formula; space group; system; method; remark; theoretical bandgap [eV]; measured
GeSi3; Cmcm; +4.5% uniaxial strain along [001]; AM05; doubtful: the gap is so narrow that the bands may be crossed or inverted; 0.1; -
BaMo6S8; R-3; -0.8% biaxial strain in the (0001) plane; PBEsol; -; 0.0; -
Cs₃ZnBr₅; I4/mcm; (001) in-plane biaxial strain of -4.5%, no out-of-plane cell relaxation; HSE06@PBE; -; 5.0; -
TiMoAl₆; P4/mmm; (001) in-plane biaxial strain of -3.6%, no out-of-plane cell relaxation; LDA; -; 0.0; -
CoNi₂Si₆; Immm; -; PBEsol+SOC; -; 0.0; -
Au₃Pb; Pmmn; -; LAK; -; 0.0; -
antiperovskite Y₃TlC; Pm3̄m; -; LDA; -; 0.0; -
Mg2Pb2SeTe3; Fmm2; -; PBE0@PBE; -; 1.9; -
TiBiFe2O6; R3; -; rSCAN; -; 0.0; -
CaCr₂O₄; Imma; -; PBEsol; -; 1.4; -
metacinnabar (HgS); -; with the lattice vectors of CdS; HSE06; -; 0.4; HgS (F-43m): optical gap 0.54 eV (film, absorption edge from transmission and reflection)
NaLiNb₂O₆; R3; shear strain of +1.5% between the [0001] and [112̄0] directions; HSE06@PBE; -; 6.0; -
ordered Ta₀.₅Nb₀.₅Al₃; P4/mmm; -; TPSS; -; 0.0; -
ordered In₀.₅Ga₀.₅S; -; ultrathin sheet, isotropic in-plane strain of +0.5%; optB86b-vdW; -; 1.9; -
Tl₂LiInCl₆; P3̄m1; uniaxial [0001] strain of +1%; PBE; -; 3.6; -
Cd3HgSe4; P3m1; -; B3PW91; -; 1.2; -
Ti₂SSe₂Te; P3m1; -; rVV10; -; 0.0; -
Sr₂NF; R3̄m; -; HSE06@PBE; -; 2.5; -
rocksalt LaP; -; with the lattice vectors of LaSe; PBEsol; -; 0.0; -
ScNbZr₂F₆; Amm2; under 1.5 GPa; PBEsol; -; 0.0; -
Nb₃VB₄; Pm; -; PBEsol; -; 0.0; -
ordered Si₀.₅Ge₀.₅C₇; Imm2; (001) in-plane biaxial strain of +3%, no out-of-plane cell relaxation; HSE06@PBE; -; 2.6; -
NbVN₂; Pmm2; (001) biaxial strain, ε = +0.8%; PBE; -; 0.0; -
CdCl₂; R3̄m; (0001) biaxial strain, ε = +1.5%; GW (G0W0@PBE); -; 5.3; unstrained CdCl2 (R-3m): band gap 6.4 eV (single crystal, near-normal-incidence reflectance)
Cu₃Co₂Ni; P4/mmm; -; PBE; -; 0.0; -
Ge₂SiN₄; Imma; -; PBE0@PBE; -; 4.3; -
cubic perovskite CaZrO₃; -; -; PBE0@PBE; -; 5.9; -
argutite (GeO₂); -; -; RPBE+D3; -; 1.2; band gap 4.68 eV (rutile, 10 K, optical absorption)
CsH₂SbO₄; P2₁; -; HSE06@PBE; -; 4.5; -
Sr₃ZnHF₇; Amm2; -; PBEsol; -; 2.8; -
rutile (TiO₂); -; uniaxially strained by +3% along [001], zero transverse strain; revPBE; -; 1.8; unstrained TiO2 (rutile, P42/mnm): band gap 3.0 eV (direct)
GaAl3As4; Amm2; +3% uniaxial strain along [100]; GW (G0W0@PBE); -; 1.6; unstrained Ga0.25Al0.75As (alloy, F-43m): band gap 2.0 eV (300 K, indirect, Schottky barrier photoresponse)